First-principles data

* FeSi-type osmium monosilicide in No. 198: PET-MAD-S 1.6 (machine-learned potential) mean atomic volume 13.4 A^3/atom [lab value: volume = 13.22 Å³/atom (diffraction)]